DFT results

GGA-PBE gives Cs6RbSbTe [P-6] a ΔH_f of -0.5 eV atom⁻¹.
r²SCAN+rVV10 predicts that Cl1 Co1 S1 [P6₃mc] has a ΔH_f of -0.7 eV atom⁻¹.
r²SCAN predicts that Hf1 Li2 O5 V2 [P1̄] has a ΔH_f of -2.7 eV atom⁻¹.
r²SCAN+rVV10 predicts that TaS4I [P2/m] has a ΔH_f of -0.6 eV atom⁻¹.
r²SCAN predicts that CaNiC2 [Amm2] has a ΔH_f of -0.3 eV atom⁻¹.
GGA-PBE predicts that KMnCrF6 [P4/nmm] has a ΔH_f of -2.6 eV atom⁻¹.
r²SCAN gives La2 Ni9 Zn8 [R3̄m] a ΔH_f of -0.3 eV atom⁻¹.
GGA-PBE gives Tl2HgSnSe4 [I-42m] a ΔH_f of -0.4 eV atom⁻¹.
r²SCAN+U gives cubic perovskite TlMnCl₃ a ΔH_f of -1.5 eV atom⁻¹.
r²SCAN gives As3 Nb1 Rh3 Ti2 [Imm2] a ΔH_f of -0.8 eV atom⁻¹.
r²SCAN+rVV10 gives Ba1 O2 [Cmcm] a ΔH_f of -2.1 eV atom⁻¹. Experimentally, Ba1 O2 (I4/mmm) has a formation enthalpy of -634.2 kJ/mol (298 K, Kubaschewski thermochemical tables).
r²SCAN+rVV10 gives Ag2 Nb1 Rb1 S4 [Pma2] a ΔH_f of -0.8 eV atom⁻¹.
r²SCAN gives Ga1 N1 V3 [I4mm] a ΔH_f of -0.6 eV atom⁻¹.
r²SCAN+rVV10 gives Hf1 I6 Li2 [R3] a ΔH_f of -1.2 eV atom⁻¹.
r²SCAN+rVV10 gives Ag1 Au1 Br6 Cs2 [I4/mmm] a ΔH_f of -1.1 eV atom⁻¹.
r²SCAN gives KZnScTe3 [Cmcm] a ΔH_f of -1.2 eV atom⁻¹.
vdW-DF-cx predicts that B2 TlBr has a ΔH_f of -0.8 eV atom⁻¹. In the lab, TlBr (Pm-3m) shows a formation enthalpy of -173 kJ/mol (CsCl type).
r²SCAN predicts that Li1 P1 Pd1 [P3̄m1] has a ΔH_f of -0.6 eV atom⁻¹.
r²SCAN+rVV10 predicts that layered LiRhO₂ has a ΔH_f of -1.5 eV atom⁻¹.
r²SCAN predicts that Ni2CuSi [Fm-3m] has a ΔH_f of -0.3 eV atom⁻¹.
r²SCAN gives F6 Ir1 La1 [R3̄m] a ΔH_f of -3.0 eV atom⁻¹.
GGA-PBE predicts that stannite-type Cu₂HgGeS₄ has a ΔH_f of -0.3 eV atom⁻¹.
r²SCAN+U gives Al2 O3 [C2/m] a ΔH_f of -3.3 eV atom⁻¹. In experiments on Al2 O3 (α, R-3c), the formation enthalpy is -1675.7 kJ/mol.
r²SCAN+rVV10 predicts that HgSi2O4 [P6/mmm] has a ΔH_f of -2.5 eV atom⁻¹.